Calculated properties

orthorhombic TlNa4I5 (Immm, #71) by HSE06 -> lowest optical phonon frequency at Γ (imaginary shown as negative) 25.05 cm^-1
SiCl3 (R-3), at 4 GPa by LDA -> lowest optical phonon frequency at Γ (imaginary shown as negative) 63.48 cm^-1
monoclinic Hf2Sc2O7 (C2/m, #12) by r2SCAN -> lowest optical phonon frequency at Γ (imaginary shown as negative) 38.66 cm^-1
tetragonal AgAcOSe (P4/nmm, #129), +1.5% isotropic strain within the (110) plane by r2SCAN+D3(BJ) -> lowest optical phonon frequency at Γ (imaginary shown as negative) 40.13 cm^-1, orientationally averaged electronic relative permittivity ε_r,∞ 6.349, directionally averaged long-wavelength refractive index 2.520
tetragonal Mo2TiSb (P4_2/mmc, #131) by HSE06 -> lowest optical phonon frequency at Γ (imaginary shown as negative) 111.1 cm^-1
LiIO3 (P63), -0.8% biaxial strain in the (0001) plane by PBEsol -> lowest optical phonon frequency at Γ (imaginary shown as negative) 117.3 cm^-1, κ_l,avg (300 K) 2.687 W/m-K, phonon thermal conductivity κ_ph in the plane normal to c at room temperature 2.566 W/m-K, lattice thermal conductivity κ_L along c at room temperature 2.928 W/m-K, mean phonon thermal conductivity κ_ph at room temperature, excluding phonon-isotope scattering 2.692 W/m-K; vs experimental value: unstrained LiIO3 (P63): thermal conductivity 1.27 W/(m K) (in the basal plane, 298 K), thermal conductivity 1.27 W/(m K) (in the basal plane, 300 K), thermal conductivity 0.65 W/(m K) (along c, 298 K)
beta-mercury(II) sulfide, -1% strain applied along the [001] axis by PBEsol+D3 (remark: doubtful: the differences between the cells may be largely numerical noise or rounding) -> lowest optical phonon frequency at Γ (imaginary shown as negative) 213.5 cm^-1
monoclinic Sn3Si5GeC3 (Cm, #8), -1.5% isotropic strain within the (001) plane by PBEsol -> lowest optical phonon frequency at Γ (imaginary shown as negative) 93.93 cm^-1